{"formula": "Ga2Al3As4Sb", "sg": "No. 44", "xc": "GGA-PBEsol", "mean electron effective mass [m_e]": 0.08}
{"formula": "SbAs5S3Se6", "sg": "Cm", "case": "+1.5% uniaxial strain along [100]", "xc": "PET-OMAD-S+D3(BJ) (machine-learned potential)", "volume [Å³/atom]": 21.0}
{"formula": "Ba4Sb2S", "sg": "No. 139", "xc": "r2SCAN meta-GGA", "formation energy [eV/atom]": -1.51}
{"formula": "rock-salt HfC", "sg": "Fm-3m", "xc": "r2SCAN meta-GGA", "volume [Å³/atom]": 12.4}
{"formula": "TlSiP", "sg": "No. 160", "xc": "PET-OMat-S (machine-learned potential)", "lowest optical phonon at the zone centre (negative if imaginary) [cm⁻¹]": 30.01}
{"formula": "Ba2MnMoO6", "sg": "No. 225", "case": "external pressure of 10 GPa", "measured": "Ba2MnMoO6 (Fm-3m) at ambient pressure: ordered moment 3.87 μB (for Mn, 1.5 K, neutron powder diffraction)", "xc": "HSE06 hybrid DFT", "largest spin moment on one atom [μB]": 4.482}
{"formula": "C3H5N3O8", "sg": "Cmc21", "case": "-1% biaxial strain in the (001) plane", "xc": "HSE06+D3(BJ)", "calculated band gap [eV]": 5.59}
{"formula": "U2Ta", "sg": "No. 139", "xc": "GGA-PBEsol", "density of states within about 0.2 eV of the Fermi level [states/eV per atom]": 2.208, "mean Fermi velocity [10⁵ m/s]": 2.143}